According to DD-RSH-CAM, K2Mg2AsBi (P4mm) has a calculated band gap of 1.37 eV.
At the GGA-PBEsol level, triclinic Al4 As2 Ga1 N3 (P1) shows a calculated band gap of 1.04 eV.
According to HSE12s, a (010) slab of monoclinic Bi2 Se1 Te2 (P2$_{1}$/m) (4.3 Å thick film) has a calculated band gap of 1.03 eV. In experiments on bulk Bi2 Se1 Te2 (kawazulite, rhombohedral tetradymite-type, R-3m), the band gap is 0.3 eV (single crystal, 295 K, infrared reflectance with Kramers-Kronig analysis).
According to HISS, a (100) thin film of palladium tetrafluoride (~12 Å thick, outermost F replaced by Cl) has a calculated band gap of 1.91 eV.
At the HSE06+D3(BJ) level, a free-standing 2D crystal of monoclinic S8 Sn1 Ta1 W2 (Cm) (2L) shows a calculated band gap of 0.00 eV.
According to GGA-PBEsol, a (110) slab of tetragonal Ir3 Ru1 (P4/mmm) (9.5 Å thick film) has a calculated band gap of 0.00 eV.
According to GGA-PBEsol, monoclinic In1 Sb1 Te4 (C2/m) has a calculated band gap of 0.00 eV.
At the HSE level, Sc4In2O (I4/mmm) shows a calculated band gap of 0.00 eV.
At the HSE level, the (001) surface of SrO2 (Immm) (9.7 Å film) shows a calculated band gap of 3.65 eV.
At the HSE level, rhombohedral As2 Cs3 Na3 (R$\bar{3}$m) shows a calculated band gap of 0.76 eV.
At the HSE level, tetragonal Hf2 Mo1 Pd1 (P4/mmm) shows a calculated band gap of 0.00 eV.
According to r²SCAN, a (11$\bar{2}$0) slab of trigonal Hf1 N2 Zn1 (P3m1) (9.7 Å thick film) has a calculated band gap of 2.52 eV.
At the vdW-DF2 level, a (010) slab of monoclinic Co1 Si1 Ti1 (P2$_{1}$/m) (5.5 Å thick film) shows a calculated band gap of 0.00 eV.
According to HSE12s, a (10$\bar{1}$0) slab of hexagonal Ge1 Sn1 (P6$_{3}$mc) (3.7 Å film with H-terminated surfaces) has a calculated band gap of 1.86 eV.
At the HSE level, a (100) slab of tetragonal Al5 Pd2 Zr1 (I4/mmm) (8.2 Å thick film) shows a calculated band gap of 0.00 eV.
According to r²SCAN, a (100) slab of monoclinic Ca2 Cu1 F8 (C2/m) (4.4 Å thick film) has a calculated band gap of 0.83 eV.
At the r²SCAN+SOC level, BaBF5 (Pmn21) shows a calculated band gap of 8.53 eV.
According to r²SCAN+D3(BJ), a (001) slab of monoclinic Ge3 Si3 Ta2 W1 (C2) (13.2 Å thick film) has a calculated band gap of 0.00 eV.
At the HSE level, a (001) slab of monoclinic Mn2 Ni4 Zn3 (C2/m) (7.4 Å thick film) shows a calculated band gap of 0.00 eV.
At the HSE level, a (001) slab of orthorhombic Al1 Ta6 W5 (Immm) (20.5 Å thick film) shows a calculated band gap of 0.00 eV.
At the GGA-PBEsol level, rhombohedral Li1 Na2 Rh3 S6 (R$\bar{3}$) shows a calculated band gap of 0.86 eV.
According to HSE, orthorhombic Mg1 Se1 Te3 Zn3 (Pmm2) has a calculated band gap of 2.32 eV.
At the HSE level, a (100) slab of tetragonal Nb8 Sn1 (I4/mmm) (9.8 Å thick film) shows a calculated band gap of 0.00 eV.
At the HSE level, tetragonal bismuth oxytelluride (I4/mmm) shows a calculated band gap of 0.34 eV.
According to HISS, a (0001) slab of rhombohedral Ni3 Ta1 (R$\bar{3}$m) (6.4 Å thick film) has a calculated band gap of 0.00 eV.
At the HSE level, a (110) slab of tetragonal Al4 Hf1 Ir5 (P4/mmm) (4.2 Å thick film) shows a calculated band gap of 0.00 eV.
According to HSEsol, the (10-10) surface of YbNiAl (P-62m) (17.1 Å film) has a calculated band gap of 0.00 eV.
According to HSE, a (001) slab of tetragonal Rh8 Sn1 (I4/mmm) (5.8 Å thick film) has a calculated band gap of 0.00 eV.
According to HSE, a (111) thin film of B1 Co6 Hf2 (~9 Å thick, indexed on the ordered crystal's axes, outermost Co replaced by Fe) has a calculated band gap of 0.00 eV.
According to HSE06+D3(BJ), AsP5Te6 (Cm) has a calculated band gap of 0.00 eV.
According to LDA+U, orthorhombic Ag1 Co2 F8 Ni1 (Cmmm) (remark: not the ground state) has a calculated band gap of 0.00 eV.
At the MS1 level, a free-standing 2D crystal of monoclinic As1 P1 (P2$_{1}$/m) (3L) shows a calculated band gap of 0.95 eV. When bulk As1 P1 (alloy, Cmce) is measured, the band gap is 0.23 eV (FTIR absorption).